{"formula": "O₂Zr", "sg": "Pca2₁, #29", "xc": "GGA-PBEsol", "computed lowest direct bandgap [eV]": 3.955, "expt.": "O2Zr (monoclinic, P21/c): smallest direct gap = 5.3 eV (electron energy loss spectroscopy)"}
{"formula": "BrIn₂N", "sg": "R3m, #160", "xc": "LDA (VWN)", "computed lowest direct bandgap [eV]": 0.549}
{"formula": "AgLiTe", "sg": "F4̄3m, #216", "xc": "GGA-PBEsol", "computed lowest direct bandgap [eV]": 0.694}
{"formula": "AsClGaLi", "sg": "I2₁2₁2₁, #24", "case": "at 6 GPa", "xc": "RPBE", "computed lowest direct bandgap [eV]": 1.177}
{"formula": "HfO₆SnSr₂", "sg": "P4/m, #83", "xc": "DFT-LDA", "computed lowest direct bandgap [eV]": 3.571}
{"formula": "Ga2AlN3", "sg": "P3m1", "xc": "PBE+D3(BJ)", "computed lowest direct bandgap [eV]": 2.192, "expt.": "Ga2AlN3 (alloy, P63mc): band gap = 4.09 eV (film, photoluminescence peak)"}
{"formula": "La₈N₄S₃Se₃", "sg": "Pm, #6", "case": "-0.75% biaxial strain in the (001) plane", "xc": "PBE+D4", "computed lowest direct bandgap [eV]": 1.423}
{"formula": "cubic Br₃CsPb", "sg": "Pm3̄m, #221", "case": "+5.4% shear strain between [110] and [001]", "xc": "GW (G₀W₀@PBE)", "computed lowest direct bandgap [eV]": 2.409}
{"formula": "ordered Mg₀.₂₅Zn₀.₇₅O", "sg": "P3m1, #156", "case": "-0.5% biaxial strain in the (0001) plane", "xc": "HSE06@PBE", "computed lowest direct bandgap [eV]": 2.879, "expt.": "Mg0.25Zn0.75O (alloy, wurtzite, P63mc): band gap = 3.8 eV (film, 300 K, optical absorption)"}
{"formula": "Mg₂O₄Si", "sg": "Fd3̄m, #227", "xc": "DFT-LDA", "computed lowest direct bandgap [eV]": 4.682, "expt.": "Mg2O4Si (forsterite, Pnma): band gap = 8.7 eV (300 K, normal-incidence specular reflectance)"}
{"formula": "2H-CuGaO₂", "sg": "P6₃/mmc, #194", "case": "-0.5% biaxial strain in the (0001) plane", "xc": "GGA-PBE", "computed lowest direct bandgap [eV]": 1.474, "expt.": "unstrained CuGaO2 (Pna21): band gap = 1.47 eV (powder, diffuse reflectance absorption edge)"}
{"formula": "GaIn₅SSe₅", "sg": "P3m1, #156", "case": "-1.5% uniaxial strain along [1-100]", "xc": "HSE06@PBE", "computed lowest direct bandgap [eV]": 0.941}
{"formula": "BrCl₂CsPb perovskite", "sg": "P4/mmm, #123", "case": "-2% biaxial strain in the (100) plane", "xc": "GLLB-SC", "computed lowest direct bandgap [eV]": 2.906, "expt.": "unstrained BrCl2CsPb (alloy, Pnma): band gap = 2.88 eV"}
{"formula": "LuO₃Y", "sg": "R3c, #161", "xc": "GGA-PBE", "computed lowest direct bandgap [eV]": 4.674}
{"formula": "BaIn2HfO6", "sg": "P4/mmm", "xc": "HSE", "computed lowest direct bandgap [eV]": 3.083}
{"formula": "Ba₂CaHf₃O₉", "sg": "Amm2, #38", "case": "-1.2% uniaxial strain along [100]", "xc": "GGA-PBE", "computed lowest direct bandgap [eV]": 3.953}
{"formula": "BP", "sg": "P-6m2", "xc": "rev-vdW-DF2", "computed lowest direct bandgap [eV]": 0.793, "expt.": "BP (F-43m): smallest direct gap = 4.25 eV (film, photo- and electroreflectance)"}
{"formula": "GeO₈Si₂Zr", "sg": "P3m1, #156", "xc": "revTPSS", "computed lowest direct bandgap [eV]": 4.441}
{"formula": "ordered Sn₀.₂₅Ge₀.₇₅Te", "sg": "Cm, #8", "xc": "GGA-PBEsol", "computed lowest direct bandgap [eV]": 0.190}
{"formula": "AsF₈Ta", "sg": "Cmmm, #65", "case": "at 1.5 GPa", "xc": "r²SCAN", "computed lowest direct bandgap [eV]": 2.939}
{"formula": "rutile F₂Zn", "case": "+3% uniaxial strain along [001]", "xc": "HSE06@PBE", "computed lowest direct bandgap [eV]": 5.910, "expt.": "unstrained F2Zn (P42/mnm): band gap = 7.0 eV"}
{"formula": "GeLa₃N₃O₂", "sg": "Fmm2, #42", "xc": "HSE06@PBE", "computed lowest direct bandgap [eV]": 3.627}
{"formula": "Al₄SSeTe₂", "sg": "P3m1, #156", "case": "+2% uniaxial strain along [1-100], other dimensions held", "xc": "HSE06@PBE", "computed lowest direct bandgap [eV]": 1.982}
{"formula": "AlAs₃Ga₂", "sg": "P4̄m2, #115", "case": "+1.5% biaxial strain in the (110) plane", "xc": "GGA-PBEsol", "computed lowest direct bandgap [eV]": 0.597}
{"formula": "HfPtS₄", "sg": "P2/m, #10", "case": "+2.4% biaxial strain in the (100) plane, other dimensions held", "xc": "GW (G₀W₀@LDA)", "remark": "doubtful: the step to a band edge, which was taken from another method's bands, may not hold here", "computed lowest direct bandgap [eV]": 1.581}
{"formula": "chlorargyrite (AgCl)", "case": "-1.5% biaxial strain in the (110) plane", "xc": "DFT-LDA", "computed lowest direct bandgap [eV]": 2.614, "expt.": "unstrained AgCl (Fm-3m): smallest direct gap = 5.15 eV (single crystal, direct transition at zone centre)"}
{"formula": "ordered AlP₀.₇₅As₀.₂₅", "sg": "Pm, #6", "case": "+1.5% biaxial strain in the (100) plane, other dimensions held", "xc": "HSE06@PBE", "computed lowest direct bandgap [eV]": 2.168}
{"formula": "RbLaF4", "sg": "R-3m", "case": "+0.8% biaxial strain in the (0001) plane", "xc": "optB88-vdW", "computed lowest direct bandgap [eV]": 6.313}
{"formula": "C₂InNb", "sg": "P6₃mc, #186", "case": "+1.2% biaxial strain in the (11-20) plane", "xc": "GGA-PBEsol", "computed lowest direct bandgap [eV]": 0.970}
{"formula": "Zn2SSe", "sg": "R3m", "case": "+1.6% uniaxial strain along [0001], other dimensions held", "xc": "revPBE", "computed lowest direct bandgap [eV]": 1.548}
{"formula": "BeO", "sg": "F-43m", "xc": "GW (G₀W₀@PBE)", "computed lowest direct bandgap [eV]": 10.33, "expt.": "BeO (P63mc): band gap = 10.5 eV"}
{"formula": "InO₄ScZn", "sg": "R3m, #160", "case": "-2.4% uniaxial strain along [11-20]", "xc": "PBE0", "computed lowest direct bandgap [eV]": 4.181}